DFT results

We ran DFT-HSE06 on YScZn6 (space group P4/mmm) and found that its electronic density of states near the Fermi level (within about 0.4 eV) is 0.254 states/eV per atom.
We ran DFT-r2SCAN on the (11-20) surface of Cd2Zn2S3Te (space group R3m) (10.1 Å film) and found that its mean nearest-neighbour (NN) spacing is 2.417 Å, its film thickness measured between the outermost atomic centers is 9.835 Å and its minimum interatomic distance is 2.250 Å.
When CoPt2Cu (space group R3m) is calculated with PET-OMat-S (machine-learned potential), the shear modulus (VRH average) is 80.72 GPa, the E_Hill is 213.4 GPa, the second-order elastic constant C11 is 358.7 GPa, the second-order elastic constant C12 is 146.2 GPa, the second-order elastic constant C13 is 125.0 GPa and the second-order elastic constant C33 is 297.1 GPa.
When the Ca_Hg defect in HgTe (mercuric telluride) (space group P3221) (16.7% Ca-doped) is calculated with DFT-HSE06, the computed widest band gap in the vicinity of the Fermi level is 1.514 eV and the computed highest occupied to lowest unoccupied eigenvalue gap is 1.514 eV. Measurements on undoped HgTe (F-43m) find a band gap of 0 eV (a semimetal, at an unstated temperature).
When the (11-20) surface of Zr2InN (space group R-3m) (8.1 Å film) is calculated with DFT-HSE06, the electronic density of states near the Fermi level (within about 0.2 eV) is 0.464 states/eV per atom.
When the (110) facet of L10 FeNi (space group P4/mmm) (8.7 Å slab) is calculated with WC, the electronic density of states near the Fermi level (within about 0.2 eV) is 0.844 states/eV per atom, the spin polarization ratio near the Fermi energy is -61.87 % and the largest local spin magnetic moment μ_spin is 2.984 Bohr magnetons.
When the (110) surface of Y3AuZn2 (space group P4/mmm) (7.5 Å film) is calculated with DFT-PBEsol, the vacuum work function is 3.6 eV.
We ran DFT-r2SCAN on the (001) facet of ScCr2Te4 (space group C2/m) (12.2 Å slab) and found that its electronic density of states near the Fermi level (within about 0.2 eV) is 0.393 states/eV per atom, its spin polarization ratio near the Fermi energy is 86.45 % and its largest local spin magnetic moment μ_spin is 3.777 Bohr magnetons.
When PdCrO4 (space group Cmmm) is calculated with TM (remark: doubtful: it includes the strain energy of another functional's geometry), the formation energy from the elements is -1.2 eV/atom.
When the Cl_S defect in rocksalt lutetium monosulfide (space group Fm-3m) (25% Cl-doped) is calculated with DFT (LDA), the electronic density of states near the Fermi level (within about 0.4 eV) is 0.485 states/eV per atom.
When a neutral Hg vacancy in HgZnTe2 (space group Pna21) (32-atom cell) is calculated with DFT-r2SCAN, the average displacement of first-nearest-neighbor atoms away from the defect site is -0.234 Å and the displacement d_max of the most displaced host atom is 0.260 Å.
When the v_Li^× defect (6-fold site) in Li2CrCl4 (space group C2/c) (28 atoms per supercell) is calculated with DFT-HSE06 (remark: not the ground state), the computed highest occupied to lowest unoccupied eigenvalue gap is 1.756 eV, the M_tot per cell is 15 Bohr magnetons and the largest local spin magnetic moment μ_spin is 3.615 Bohr magnetons.
When Cd4GaP7 (space group P1) (intermediate defect pair) is calculated with HISS, the computed widest band gap in the vicinity of the Fermi level is 0.826 eV and the computed highest occupied to lowest unoccupied eigenvalue gap is 0.826 eV.
We ran optPBE-vdW on the (010) surface of MgSnPAs (space group Cc) (4.2 Å film) and found that its ionization energy is 5.7 eV.
We ran r²SCAN+rVV10 on Na3LiPtO4 (space group Cm) (remark: doubtful: a missing or small moment may come from starting with too little spin, or none) and found that its electronic density of states near the Fermi level (within about 0.4 eV) is 0.718 states/eV per atom.
When a (110) film of Sc3BC3 (about 12 Å thick (on the ordered crystal's own axes), with Hf for the outermost Sc) is calculated with DFT-r2SCAN, the electronic density of states near the Fermi level (within about 0.2 eV) is 0.264 states/eV per atom.
We ran DFT-PBEsol on the (11-20) facet of AgZnGa (space group P3m1) (7.3 Å slab) and found that its surface energy σ is 0.9 J/m².
We ran HSE06+D3(BJ) on Si substituting for P in AlPSe3 (space group C2/m) (1 in 6) and found that its computed widest band gap in the vicinity of the Fermi level is 0.847 eV and its computed highest occupied to lowest unoccupied eigenvalue gap is 0.000 eV.
We ran EAM (force field) on PdAg3 (space group P63/mmc) and found that its atomic volume is 16 Å3/atom.
We ran DFT-r2SCAN on a neutral Co vacancy (14-fold site) in TiIr2Co3Al2 (space group P-4m2) (32-atom cell) and found that its average displacement of first-nearest-neighbor atoms away from the defect site is -0.029 Å and its displacement d_max of the most displaced host atom is 0.150 Å.
We ran DFT (LDA) on vanadium aluminium carbide MAX phase (space group P63/mmc) and found that its electronic density of states near the Fermi level (within about 0.4 eV) is 0.546 states/eV per atom.
We ran N12-SX on LiScRhSb (space group F-43m) and found that its computed widest band gap in the vicinity of the Fermi level is 1.431 eV and its computed highest occupied to lowest unoccupied eigenvalue gap is 1.431 eV.
When As5Te7I (space group P1) is calculated with HSE06+D3(BJ), the computed widest band gap in the vicinity of the Fermi level is 0.667 eV and the computed highest occupied to lowest unoccupied eigenvalue gap is 0.667 eV.
When the (001) surface of Ni2PtF8 (space group C2/m) (8.3 Å film) is calculated with DFT-PBEsol (remark: not the ground state), the surface energy σ is 0.1 J/m².